Calculated properties

InGaZnO4 (IGZO) (R3m), (11-20) slab, film thickness 6.6 Å by GGA-PBEsol → computed band gap 1.64 eV; vs lab value: bulk InGaZnO4 (R-3m): band gap 3.27 eV (powder, optical gap)
Bi2 I2 Mn1 P2 (R-3m), 2D sheet, 1-layer slab by rev-vdW-DF2 → work function 4.90 eV